{"compound": "WMoAgAl5", "space_group": "#123", "system": "+3.6% isotropic strain within the (100) plane", "method": "DFT-LDA", "N(E) within ~0.2 eV of E_F [states/eV per atom]": 0.239, "strain-induced change in total energy [meV per atom]": 24.90, "avg. in-plane stress (+ = tension) [GPa]": 6.909}
{"compound": "SnSi6C7", "space_group": "#160", "system": "-1.5% [0001] uniaxial strain", "method": "GFN1-xTB (tight binding)", "directionally averaged hole effective mass (harmonic mean) [m_e]": 1.824}
{"compound": "HfSnC2", "space_group": "Cm", "system": "+1.5% shear strain between [010] and [001]", "method": "PET-OMAD-S+D3(BJ) (machine-learned potential)", "strain-induced change in total energy [meV per atom]": 0.774, "shear stress [GPa]": 1.067}
{"compound": "LaLuAl2O6", "space_group": "#125", "system": "lattice fixed to that of LaBiAl2O6", "method": "r²SCAN", "CBM effective mass [m_e]": 0.68}
{"compound": "BaSb2", "space_group": "#11", "method": "GGA-PBEsol", "atomic volume [Å^3/atom]": 34.0}
{"compound": "MgNiFe4O8", "space_group": "#160", "system": "-1.6% isotropic strain within the (0001) plane", "method": "r²SCAN", "remark": "not the ground state", "maximum atom-resolved spin moment [μB]": 4.148, "avg. in-plane stress (+ = tension) [GPa]": -5.292}
{"compound": "boron nitride", "system": "isolated sheet", "method": "GGA-PBE", "directionally averaged hole effective mass (harmonic mean) [m_e]": 0.646}
{"compound": "CuInSe2", "space_group": "R3m", "system": "-2% uniaxial strain along [11-20]", "method": "PET-OMat-S (machine-learned potential)", "atomic volume [Å^3/atom]": 25.1, "observed": "unstrained CuInSe2 (I-42d): volume 24.29 Å³/atom (diffraction)"}